Q: What does DFT (r2SCAN) give for monoclinic cadmium arsenate (Cd3(AsO4)2) in C2?
A: The V/N is 14.2 Å³/atom.
Measurements on Cd3(AsO4)2 (P21/c) find a volume of 13.91 Å³/atom (diffraction).

Q: What does DFT (r2SCAN) give for hexagonal Zr5FeSb3 in P63/mcm?
A: The formation energy is -0.70 eV per atom.

Task: estimate the DFT (r2SCAN) result for monoclinic Ca3Sn5 in P21/m.
Answer: V/N 30.4 Å³/atom

Q: What does hybrid DFT (HSE06) give for tetragonal calcium tungstate (CaWO4) in I-42m?
A: The V/N is 14.6 Å³/atom.
When CaWO4 (I41/a) is measured, the volume is 13.04 Å³/atom (298 K, diffraction).